Calculated properties

Compound; Symmetry; Method; Result; expt.
RuRh4Ga2As; Pbam; r2SCAN; "density 10.91 g/cm³; cohesive energy 5.05 eV/atom; states at Fermi level 0.445 per eV per atom"; -
LiMgVO4; Cmcm; r2SCAN; bulk modulus 105 GPa; -
FeCoPt; Imm2; r2SCAN; formation energy -0.20 eV per atom; -
CsFeCoAs2; P4/nmm; r2SCAN; "largest atomic moment 2.87 μB; magnetisation 0.00 T; size of the spin polarisation at Fermi level 0.0 %; lead of parallel spins over the best other order -295 meV per magnetic atom"; -
K3LiBe2F8; P-3m1; r2SCAN; electronic permittivity by r2SCAN 1.94; -
BaCd2MnTe4; No. 152; r2SCAN+rVV10; volume 35.3 Å³ per atom; -
Cs2Ag2GeTe4; No. 72; r2SCAN+rVV10; net magnetic moment 0.00 μB per atom; -
HfMnP; Pnma; r2SCAN; "largest atomic moment 2.35 μB; magnetisation 0.56 T; size of the spin polarisation at Fermi level 48 %; lead of parallel spins over the best other order 14 meV per magnetic atom"; saturation moment per atom 0.6667 μB (orthorhombic TiNiSi-type, 2 K, magnetometry)